{"formula": "Au1 P1 Te2 Y4", "sg": "No. 10", "case": "Au-197 Mossbauer data", "xc": "r2SCAN+rVV10", "quadrupole splitting (QS) at the Au site [mm/s]": -2.68, "principal EFG component Vzz at the Au site [×10²¹ V/m²]": -25.0, "η of the EFG at Au": 0.25}
{"formula": "Fe-Sn compound Fe3Sn", "sg": "No. 59", "xc": "r2SCAN with spin–orbit coupling", "anisotropy constant K [MJ/m³]": 0.31, "E_MCA [meV per magnetic atom]": 0.037, "μ₀H_a [T]": 0.48, "dimensionless magnetic hardness (κ)": 0.38, "theoretical maximum energy product [kJ/m³]": 446, "experimental value": "Fe3Sn (P63/mmc): magnetic anisotropy constant = -1.23 MJ/m³ (at 2 K, by magnetometry, on a single crystal)"}
{"formula": "Y5Ir2Te2", "sg": "Cmce", "xc": "r2SCAN+rVV10", "principal EFG component Vzz at the Ir site [×10²¹ V/m²]": 13.1, "η of the EFG at Ir": 0.32, "Ir quadrupolar coupling constant CQ (absolute value) [MHz]": 258, "highest Ir NQR frequency [MHz]": 131}
{"formula": "monoclinic HfO2", "sg": "No. 14", "case": "Ti in an interstitial position (Ti_i), growth conditions giving the lowest defect formation energy", "xc": "r2SCAN with HSE06 band edges", "defect formation energy with EF halfway between the VBM and CBM [eV]": 0.61}
{"formula": "Na3 O1 P1 S3", "sg": "No. 36", "case": "300 K", "xc": "r2SCAN meta-GGA", "percentage contribution of four-phonon processes to the scattering of heat-carrying phonons": 16, "tunnelling contribution as a percentage of thermal conductivity": 21}
{"formula": "La3 O3 Sb1", "sg": "No. 12", "xc": "GW (G₀W₀@r2SCAN)", "theoretical lowest direct bandgap [eV]": 1.72, "theoretical energy gap including spin-orbit interaction [eV]": 1.57, "theoretical lowest direct bandgap including spin-orbit interaction [eV]": 1.71}
{"formula": "C1 N4 Si2", "sg": "No. 41", "xc": "r2SCAN meta-GGA", "remark": "signs depend on the cell's orientation", "electronic part of the linear electro-optic coefficient r33 [pm/V]": 0.20, "electronic part of the linear electro-optic coefficient r51 [pm/V]": -0.27}
{"formula": "F1 O2 Sb1", "sg": "No. 9", "case": "O monovacancy (VO), 4a site at (0.07, 0.08, 0.75)", "xc": "DD-RSH-CAM", "Ec − ε(1-/0) [eV]": 0.08}